First-principles data

PBE run on Mg2Si (Fm-3m), +1.2% uniaxial strain along [111] finished: V/N = 21.8 Å³ per atom [experimental value: unstrained Mg2Si (Fm-3m): volume 21.22 Å³/atom (diffraction)]
PBE run on γ-MoC finished: frequency of the lowest Γ-point optical mode (negative values denote imaginary frequencies) = 521.8 cm⁻¹
LDA run on B2 TiRu finished: V/N = 13.8 Å³ per atom [experimental value: volume 14.47 Å³/atom (diffraction)]
GW (G0W0@PBE) run on antifluorite Be2C, -3% biaxial strain in the (001) plane finished: theoretical Eg (direct) = 5.161 eV
HSE06@PBE run on K3AuO (Pm-3m) finished: theoretical Eg (direct) = 1.925 eV
PET-OMAD-S (machine-learned potential) run on ScGaN2 (P3m1) (remark: without LO-TO splitting) finished: highest phonon wavenumber at q = 0 (without LO–TO splitting) = 623 cm⁻¹
PBEsol run on zinc-blende CdTe, -2% biaxial strain in the (001) plane (remark: without LO-TO splitting) finished: highest phonon wavenumber at q = 0 (without LO–TO splitting) = 148 cm⁻¹ [experimental value: unstrained CdTe (F-43m): highest zone-centre phonon 141 cm⁻¹ (Raman scattering)]
PET-MAD-S 1.6 (machine-learned potential) run on rock-salt PbS finished: ΔHf = -0.71 eV/atom [experimental value: formation enthalpy -98.3 kJ/mol, or -0.509 eV/atom (rocksalt, 300 K)]